Benchmark for K2NaGaAs2 (Ibam)

Volume
- calculated, DFT-PBEsol: 26.99 Å³/atom
- calculated, r2SCANh: 27.27 Å³/atom
- calculated, DFT-r2SCAN: 27.34 Å³/atom
- calculated, r2SCAN+D3(BJ): 26.48 Å³/atom
- calculated, PET-MAD-S 1.6+D3(BJ) (machine-learned potential): 26.47 Å³/atom
- calculated, HSE06+D3: 25.29 Å³/atom
- calculated, HSEsol: 26.79 Å³/atom
- calculated, PET-OMat-S (machine-learned potential): 28.42 Å³/atom
- calculated, r2SCAN+rVV10: 26.78 Å³/atom
- calculated, rev-vdW-DF2: 27.27 Å³/atom
- calculated, DFT-PBE: 28.33 Å³/atom
- lab: 27.31 Å³/atom (diffraction)

Density
- calculated, HSEsol: 3.31 g/cm³
- calculated, r2SCANh: 3.26 g/cm³
- calculated, HSE06+D3: 3.51 g/cm³
- calculated, DFT-r2SCAN: 3.25 g/cm³
- calculated, DFT-PBE: 3.13 g/cm³
- calculated, r2SCAN+rVV10: 3.32 g/cm³
- calculated, rev-vdW-DF2: 3.26 g/cm³
- calculated, DFT-PBEsol: 3.289 g/cm³
- lab: 3.25 g/cm³ (X-ray density)